DFT results

| formula | space group | functional | result | experiment |
|---|---|---|---|---|
| cubic Ti3Sb | - | DFT (PBE) | density 6.198 g/cm³; mean distance to the nearest neighbour 2.687 Å; lattice constant a 5.220 Å; mean distance from the Ti site to its 14 nearest neighbours 3.033 Å | a = 5.217 Å (A15) |
| Ca2NbSnO6 | I4/m, tetragonal | DFT (r2SCAN) | density 5.061 g/cm³; mean distance to the nearest neighbour 2.112 Å; lattice constant a 5.609 Å; lattice constant c 8.087 Å; mean distance from the Ca site to its 8 nearest neighbours 2.629 Å | - |
| CoNi | Pm-3m, cubic | DFT (PBEsol) | density 9.278 g/cm³; mean distance to the nearest neighbour 2.391 Å; lattice constant a 2.761 Å; shortest distance from Ni to another atom 2.391 Å | - |
| Cd3In2SnO8 | Cm, monoclinic | DFT-LDA | density 6.971 g/cm³; mean distance to the nearest neighbour 2.103 Å; lattice constant a 18.21 Å; lattice constant b 3.416 Å; lattice constant c 6.273 Å; β of the conventional cell 96.50 ° | - |
| cupric sulfide | P6_3mc, hexagonal | DFT (PBEsol) | density 4.679 g/cm³; mean distance to the nearest neighbour 2.220 Å; lattice constant a 3.553 Å; lattice constant c 6.207 Å; mean distance from the Cu site to its 4 nearest neighbours 2.230 Å | CuS (covellite, P63/mmc): density = 4.6 g/cm³ |
| CsTi2P2 | I4/mmm, tetragonal | DFT (PBEsol) | density 3.792 g/cm³; mean distance to the nearest neighbour 2.703 Å; lattice constant a 4.191 Å; lattice constant c 14.49 Å; mean distance from the Ti site to its 4 nearest neighbours 2.425 Å | - |
| ordered Ca0.5Sr0.5TiO3 | Amm2, orthorhombic | DFT (PBE) | density 4.441 g/cm³; mean distance to the nearest neighbour 2.021 Å; lattice constant a 3.921 Å; lattice constant b 7.780 Å; lattice constant c 7.831 Å; mean distance from the Ca site to its 12 nearest neighbours 2.767 Å | - |
| ScB5N6 | P-6m2, hexagonal | PBE+D3(BJ) | density 2.497 g/cm³; mean distance to the nearest neighbour 1.586 Å; lattice constant a 2.747 Å; lattice constant c 18.63 Å; mean distance from the Sc site to its 3 nearest neighbours 1.586 Å | - |
| ReMoO6 | P4/nmm, tetragonal | DFT (PBEsol) | density 5.814 g/cm³; mean distance to the nearest neighbour 1.844 Å; lattice constant a 5.328 Å; lattice constant c 7.609 Å | - |
| SnTiO2S2 | Cmmm, orthorhombic | DFT (PBEsol) | density 4.680 g/cm³; mean distance to the nearest neighbour 2.186 Å; lattice constant a 6.726 Å; lattice constant b 8.443 Å; lattice constant c 3.282 Å; mean distance from the Sn site to its 2 nearest neighbours 2.169 Å | - |
| GaAl3NSb3 | Cm, monoclinic | DFT (PBEsol) | density 4.750 g/cm³; mean distance to the nearest neighbour 2.289 Å; lattice constant a 13.34 Å; lattice constant b 3.972 Å; lattice constant c 7.123 Å; β of the conventional cell 100.9 ° | - |
| ordered In0.5Al1.5BN3 | P3m1, trigonal | rev-vdW-DF2 | density 4.249 g/cm³; mean distance to the nearest neighbour 1.748 Å; lattice constant a 3.014 Å; lattice constant c 14.97 Å; mean distance from the In site to its 3 nearest neighbours 2.045 Å | - |
| ordered Si0.5Sn0.5 | P-3m1, trigonal | DFT (PBEsol) | density 4.606 g/cm³; mean distance to the nearest neighbour 2.532 Å; lattice constant a 4.150 Å; lattice constant c 7.097 Å; mean distance from the Sn site to its 4 nearest neighbours 2.691 Å | - |
| gamma''-NbNi3 | I4/mmm, tetragonal | DFT (PBE) | density 9.019 g/cm³; mean distance to the nearest neighbour 2.571 Å; lattice constant a 3.636 Å; lattice constant c 7.490 Å; mean distance from the Ni site to its 12 nearest neighbours 2.597 Å | a = 3.62, c = 7.41 Å (diffraction) |
| Zn2ScAl3O8 | Cm, monoclinic | DFT (PBE) | density 4.326 g/cm³; mean distance to the nearest neighbour 1.915 Å; lattice constant a 17.08 Å; lattice constant b 3.166 Å; lattice constant c 5.496 Å; β of the conventional cell 96.36 ° | - |
| antiperovskite Ca3SnO | Pm-3m | DFT (r2SCAN) | density 3.787 g/cm³; mean distance to the nearest neighbour 2.608 Å; lattice constant a 4.817 Å; mean distance from the Sn site to its 12 nearest neighbours 3.406 Å | a = 4.827 Å (single crystal, 295 K, single-crystal X-ray diffraction) |
| CrTeMo2O12 | I4mm, tetragonal | DFT (PBE) | density 3.910 g/cm³; mean distance to the nearest neighbour 1.776 Å; lattice constant a 7.328 Å; lattice constant c 8.912 Å; mean distance from the Cr site to its 6 nearest neighbours 1.911 Å | - |
| LiCdIn2 | F-43m, cubic | DFT (PBEsol) | density 6.591 g/cm³; mean distance to the nearest neighbour 3.056 Å; lattice constant a 7.059 Å; mean distance from the Cd site to its 8 nearest neighbours 3.056 Å | - |
| ZrPt2Se6 | P-3m1, trigonal | PBE+D3(BJ) | density 8.225 g/cm³; mean distance to the nearest neighbour 2.575 Å; lattice constant a 3.742 Å; lattice constant c 15.90 Å; mean distance from the Zr site to its 6 nearest neighbours 2.693 Å | - |
| SnCdZn2O4 | Pm, monoclinic | DFT (PBEsol) | density 6.546 g/cm³; mean distance to the nearest neighbour 2.034 Å; lattice constant a 5.357 Å; lattice constant b 3.260 Å; lattice constant c 6.187 Å; β of the conventional cell 91.17 ° | - |
| AlPb2PS6 | Fm-3m | DFT (PBEsol) | density 5.635 g/cm³; mean distance to the nearest neighbour 2.466 Å; lattice constant a 9.219 Å; mean distance from the Al site to its 6 nearest neighbours 2.355 Å | - |
| Ba2AuScCl8 | P4mm, tetragonal | PBE+D3(BJ) | density 4.079 g/cm³; mean distance to the nearest neighbour 2.695 Å; lattice constant a 4.980 Å; lattice constant c 13.14 Å; mean distance from the Sc site to its 5 nearest neighbours 2.470 Å | - |
| dinickel germanide | P6_3/mmc, hexagonal | DFT (PBEsol) | density 9.203 g/cm³; mean distance to the nearest neighbour 2.365 Å; lattice constant a 3.975 Å; lattice constant c 5.011 Å; mean distance from the Ni site to its first shell of neighbours 2.545 Å | a = 3.934, c = 5.056 Å (B8_1) |
| cubic lanthanum(III) oxide | - | DFT (PBE) | density 5.841 g/cm³; mean distance to the nearest neighbour 2.426 Å; lattice constant a 11.40 Å; mean distance from the La site to its 6 nearest neighbours 2.452 Å | density = 5.898 g/cm³ (cubic), a = 11.42 Å (cubic, Mn2O3 type) |